Computed values

We ran WC on BaTiN₂ in P4/nmm and found that its volume is 15.7 Å³/atom.
Experiment gives SrTiO3 (perovskite, I4/mcm) a band gap of 3.25 eV (single crystal, 8 K, time-gated photoluminescence). We ran DFT-HSE06 on tetragonal SrTiO$_{3}$ (shear strain of +1.2% between the [110] and [001] directions) and found that its calculated energy band gap is 3.38 eV.
When cubic FeGaGe in F$\bar{4}$3m, No. 216 is calculated with RPA@r2SCAN, the formation energy is 0.09 eV per atom.
We ran DFT-r2SCAN on orthorhombic ordered Si$_{0.5}$Sn$_{0.5}$ in Imm2, No. 44 (under 4 GPa) and found that its lattice constant a is 4.180 Å, its unit-cell edge length b is 7.200 Å, its c lattice constant is 7.159 Å, its ρ is 4.526 g/cc, its avg. NN distance r$_{NN}$ is 2.436 Å and its min. Si–1NN distance is 2.332 Å.
We ran r2SCAN+rVV10 on cubic ordered VGe$_{0.25}$Sn$_{0.75}$ in P$\bar{4}$3m, No. 215 (remark: not the ground state) and found that its magnetization M is 1.41 μB/atom.
When YBiO2Se in I4mm is calculated with DFT-PBEsol, the volume is 17.5 Å³/atom.
When omega-phase Ti (uniaxial strain ∥ [0001]: +1.5%) is calculated with DFT-PBEsol, the electronic density of states near the Fermi level (within about 0.2 eV) is 0.993 states/eV per atom, the avg. Fermi velocity v$_{F}$ is 2.417 10⁵ m/s, the ΔE vs. the undeformed cell is 2.649 meV/atom and the σ$_{uniaxial}$ (tensile > 0) is 3.433 GPa.
When cubic ScCo$_{4}$Zn in F$\bar{4}$3m, No. 216 (under uniaxial strain of +4.5% in the [111] direction, other dimensions fixed) is calculated with DFT-r2SCAN, the lowest zone-centre optic mode frequency (negative when imaginary) is 108.5 cm-1.
When hexagonal Ni$_{3}$Au$_{2}$Bi in P$\bar{6}$m2, No. 187 is calculated with optB88-vdW, the volume is 17.4 Å³/atom.
When HgZn3Se2Te2 in R3m (+1% uniaxial strain along [1-100]) is calculated with Stillinger-Weber (force field), the lowest zone-centre optic mode frequency (negative when imaginary) is 37.25 cm-1.
We ran LAK on cubic VSn in P2$_{1}$3, No. 198 and found that its volume is 18.3 Å³/atom.
When orthorhombic CaLaNiCu in Amm2, No. 38 (uniaxial strain ∥ [001]: -4.5%) is calculated with DFT-HSE06, the volume is 23.4 Å³/atom.
When InTe-II is calculated with WC, the electronic density of states near the Fermi level (within about 0.2 eV) is 0.487 states/eV per atom and the avg. Fermi velocity v$_{F}$ is 9.628 10⁵ m/s.
When monoclinic Si$_{5}$GeP$_{6}$ in Cm, No. 8 is calculated with evGW0@PBEsol, the calculated energy band gap is 1.00 eV.
Measurements on TiNiSb (F-43m) find a volume of 16.92 Å³/atom (diffraction). When tetragonal TiNiSb in P4/nmm, No. 129 is calculated with DFT-HSE06, the volume is 16.4 Å³/atom.
When cubic Fe$_{3}$Al in Fm$\bar{3}$m, No. 225 is calculated with MACE-MPA-0 (machine-learned potential), the lowest zone-centre optic mode frequency (negative when imaginary) is 192.8 cm-1.
When rhombohedral ordered Ga$_{0.75}$Al$_{0.25}$P$_{0.25}$As$_{0.75}$ in R3m, No. 160 ((11$\bar{2}$0) in-plane biaxial strain of -1.2%) is calculated with DFT-r2SCAN, the ΔE vs. the undeformed cell is 3.425 meV/atom and the ⟨σ$_{∥}$⟩ (tension positive) is -2.091 GPa.
We ran DFT (LDA) on cubic La$_{2}$Rh in Fm$\bar{3}$m, No. 225 and found that its calculated energy band gap is 0.00 eV.
When rhombohedral CdInSbSe in R3m, No. 160 is calculated with DFT-PBEsol (remark: doubtful: two programs disagree under PBEsol), the κ$_{l}$,avg (300 K) is 5.855 W m⁻¹ K⁻¹, the in-plane (⊥ c) lattice thermal conductivity at room temperature is 5.764 W m⁻¹ K⁻¹, the lattice thermal conductivity parallel to c (300 K) is 6.036 W m⁻¹ K⁻¹ and the mean κ$_{lat}$ of the monoisotopic crystal at room temperature is 5.909 W m⁻¹ K⁻¹.
When AsOCl in P4/nmm (on the lattice of SbOCl) is calculated with rev-vdW-DF2, the calculated direct band gap is 1.377 eV.
We ran TPSS on cubic Co$_{4}$Hf$_{3}$V in Im$\bar{3}$m, No. 229 (remark: doubtful: it includes the strain energy of another functional's geometry) and found that its formation energy is -0.31 eV per atom.
When rhombohedral ScNbP$_{2}$ in R$\bar{3}$m, No. 166 (fixed ScZrP$_{2}$ cell) is calculated with DFT-r2SCAN, the lowest zone-centre optic mode frequency (negative when imaginary) is 127.4 cm-1.
When Na2PdH4 in I4/mmm is calculated with HSE12s, the calculated energy band gap is 3.61 eV.
When TaPdIn in Cmcm is calculated with r2SCAN+D3(BJ)-ATM, the volume is 17.5 Å³/atom.
We ran DFT-HSE06 on Zr3Pt4Sb4 in I-42m and found that its calculated energy band gap is 1.42 eV.
When Zn5SSe4 in R3m is calculated with DFT-r2SCAN, the lowest zone-centre optic mode frequency (negative when imaginary) is 39.23 cm-1.
When cubic Rb$_{3}$TeF in Pm$\bar{3}$m, No. 221 ((001) in-plane biaxial strain of +1%) is calculated with PET-OMAD-S (machine-learned potential), the volume is 33.3 Å³/atom.
When rhombohedral SrC$_{6}$ in R$\bar{3}$m, No. 166 is calculated with DFT-r2SCAN, the ρ is 3.317 g/cc, the avg. NN distance r$_{NN}$ is 1.642 Å, the lattice constant a is 4.318 Å, the c lattice constant is 14.86 Å and the avg. NN distance at the Sr site (12 neighbors) is 2.864 Å.
When K2PbBi2 in Ibam is calculated with DFT-r2SCAN, the ρ is 5.309 g/cc, the avg. NN distance r$_{NN}$ is 3.269 Å, the lattice constant a is 7.655 Å, the unit-cell edge length b is 14.73 Å, the c lattice constant is 7.802 Å and the Bi–neighbour distance averaged over the 2 closest atoms is 3.018 Å.
We ran DFT-HSE06 on triclinic CsVOBrCl$_{3}$ in P1, No. 1 ((100) in-plane biaxial strain of +2%) and found that its calculated direct band gap is 2.245 eV.
We ran r2SCAN+D3(BJ) on Al4GeSiO10 in Amm2 and found that its CBM effective mass is 0.60 m0.
We ran DFT-PBEsol on rhombohedral CrGeF$_{6}$ in R$\bar{3}$, No. 148 and found that its polycrystalline shear modulus in the Voigt-Reuss-Hill approximation is 15.82 GPa, its isotropic Young's modulus in the Voigt–Reuss–Hill (VRH) scheme is 37.17 GPa, its largest local spin magnetic moment μ$_{spin}$ is 3.193 μB, its Poisson's ratio (Hill) is 0.175, its speed of sound (longitudinal, polycrystalline) is 3.307 km/s and its transverse sound velocity v$_{t}$ of the polycrystalline aggregate is 2.076 km/s.